monoclinic Cd2Zn3S5 (space group Cm) by vdW-DF3-opt1 -> theoretical widest DOS gap near the Fermi level EF 1.346 eV, theoretical energy separation between the highest filled and lowest empty states 1.346 eV
marcasite-type osmium ditelluride by N12 -> average volume per atom 22.4 Å3/atom [observed: OsTe2 (Pa-3): volume = 21.81 Å³/atom (diffraction)]
trigonal Mo2STe3 (space group P3m1) by HSE -> theoretical widest DOS gap near the Fermi level EF 0.620 eV, theoretical energy separation between the highest filled and lowest empty states 0.620 eV
Pb2Sn2SeTe3 (space group R-3m) by r²SCAN -> K0 45 GPa
monoclinic Ag2InSe2S (010) (space group Cc), slab thickness = 18.7 Å by LDA -> density of states within about 0.2 eV of the Fermi energy 0.627 states/eV per atom
triclinic ZnIn2SSe3 (space group P1), neutral Vac_S defect, 35-atom simulation cell by DD-r2SCANH -> theoretical widest DOS gap near the Fermi level EF 2.617 eV, theoretical energy separation between the highest filled and lowest empty states 2.617 eV
tetragonal BaIrRhB2 (space group I-4m2) by SevenNet-l3i5 (machine-learned potential) (remark: without LO-TO splitting) -> ω_max(Γ) 560 1/cm
tetragonal NiAu2In (space group I4/mmm) by SevenNet-l3i5 (machine-learned potential) -> Voigt–Reuss–Hill shear modulus 16.50 GPa, Young's modulus (Voigt–Reuss–Hill average) 47.56 GPa, C11 150.4 GPa, C12 126.4 GPa, C13 124.2 GPa, C33 162.6 GPa
tetragonal RhAu8 (001) (space group I4/mmm), slab thickness = 6.1 Å by r²SCAN -> surface energy per unit area 1.23 J m-2
orthorhombic CaCu2O3 (space group Pmmn), Zn_Ca defect, 1/8 substitution by r2SCAN+rVV10 -> density of states within about 0.4 eV of the Fermi energy 0.275 states/eV per atom
1T-tantalum carbosulfide, two-dimensional (2D) nanosheet, 3 layers thick by LDA -> density of states within about 0.2 eV of the Fermi energy 0.283 states/eV per atom
orthorhombic Cs2CaICl3 (space group Immm) by LAK (remark: doubtful: it includes the strain energy of another functional's geometry) -> excess enthalpy over a mechanical mixture of I4/mmm Cs2CaI4 and I4/mmm Cs2CaCl4 74.50 meV/atom
CdZn2HgSe3Te (space group Cm) by GGA-PBEsol -> Voigt–Reuss–Hill shear modulus 19.46 GPa, Young's modulus (Voigt–Reuss–Hill average) 52.13 GPa, maximum zone-centre phonon frequency ω_max of the modelled cell 200.0 1/cm, excess enthalpy over a mechanical mixture of R3m CdHg3Se3Te and R3m CdZn3Se3Te 5.254 meV/atom, Poisson's ratio (Voigt–Reuss–Hill average) 0.340, polycrystalline longitudinal elastic wave velocity vl 3.571 km s⁻¹
Sc6RuTe2 (space group P31m), Y substituting for Sc (11-fold site), 1 in 18 by HSE (remark: doubtful: the cells may differ in a second way, such as a distortion that only some of them made, so their differences needn't come from the stated change) -> density of states within about 0.4 eV of the Fermi energy 0.580 states/eV per atom
triclinic KB3S5 (space group P1), Al_B defect (site 2 of 3), 1/12 substitution by r²SCAN -> theoretical widest DOS gap near the Fermi level EF 2.774 eV, theoretical energy separation between the highest filled and lowest empty states 2.774 eV
tetragonal ScPt2In (110) (space group P4/mmm), slab thickness = 7.3 Å by r²SCAN -> work function φ 4.30 eV